formula  space group  system  functional  remark  result  experiment
FeRu2Al  R-3m  -  hybrid DFT (HSE06)  -  theoretical bandgap 0.00 eV  -
NbWS$_3$Te  P3m1  -  rVV10  -  theoretical bandgap 0.00 eV  -
intermetallic Nb$_3$Mo$_3$IrAl  R3  -  DFT-PBEsol  doubtful  ρ$_{ph}$(300 K) in the ab plane 231.2 μΩ·cm; ρ$_c$ (phonon-limited, 300 K) 213.6 μΩ·cm; λ$_e$-ph 1.985; mean free path of electrons at 300 K 0.769 nm  -
gallium(III) nitride  P4$_2$/mnm  pressurized to 4 GPa  PET-MAD-S 1.6 (machine-learned potential)  -  V/N 11.6 Å^3/atom  GaN (P63mc) at ambient pressure: volume = 11.52 Å³/atom (diffraction)
Ba$_2$GeI$_6$  R$\bar{3}$m  -  DFT (LDA)  -  V/N 42.1 Å^3/atom  -
magnesium aluminum selenide MgAl$_2$Se$_4$  R$\bar{3}$m  -  vdW-DF3-opt2  without LO-TO splitting  highest-frequency Γ mode without LO–TO splitting 462 cm-1  -
Y$_6$CN$_2$O$_3$  C2/m  -  BEEF-vdW  -  V/N 14.8 Å^3/atom  -
Mg3TaPd4  P4/mmm  -  DFT (r2SCAN)  -  volumetric mass density 8.968 g cm⁻³; nearest-neighbor distance averaged over all atoms 2.748 Å; lattice parameter along the a axis 2.956 Å; lattice constant c 14.40 Å; ⟨d$_{NN}$⟩ (Ta site, 14-fold coordination) 2.979 Å  -
intermetallic MnNi$_7$  Fm$\bar{3}$m  (001) in-plane biaxial strain of -2.25%, no out-of-plane cell relaxation  PBEsol+DMFT  -  highest long-lived on-site d-electron moment in the paramagnetic (PM) phase 3.456 μ_B; largest instantaneous d-electron local moment 3.630 μ_B  -
Ga$_5$PSb$_4$  R3m  -  DFT (r2SCAN)  -  average DOS within approximately ±0.2 eV of the Fermi level 0.031 states/eV per atom  -
InGa$_3$Te$_3$S  P3m1  (0001) plane strained biaxially by -2%  HSE06+D3  -  theoretical direct gap E$_g$,dir 1.701 eV; total energy per atom referenced to zero strain 7.551 meV per atom; half-trace of the in-plane stress tensor (compression negative) -2.162 GPa  -
Y2Se3  C2/m  -  DFT (LDA)  -  S-wave velocity of the polycrystalline material 2.450 km/s; elastic Debye temperature θ$_D$ 270.2 K  -
barium metaantimonate  P4/mmm  -  hybrid DFT (HSE06)  -  lowest optical-branch frequency at the BZ center (negative for an imaginary mode) 124.3 cm-1  -
Ge$_2$Sn  I$\bar{4}$m2  -  DFT (r2SCAN)  -  average DOS within approximately ±0.2 eV of the Fermi level 0.029 states/eV per atom  -
calcium cadmium oxide Ca$_2$CdO$_3$  P$\bar{3}$m1  -  hybrid DFT (HSE06)  -  theoretical bandgap 3.69 eV  -
Rb$_2$AsOF$_5$  I4mm  (110) plane strained biaxially by +0.5%  SCAN  -  theoretical direct gap E$_g$,dir 4.068 eV  -